Benchmark for NaTbP4O12 (P21/c)

Volume
- calculated, r2SCAN: 12.63 Å³/atom
- experiment: 12.68 Å³/atom (296 K, diffraction)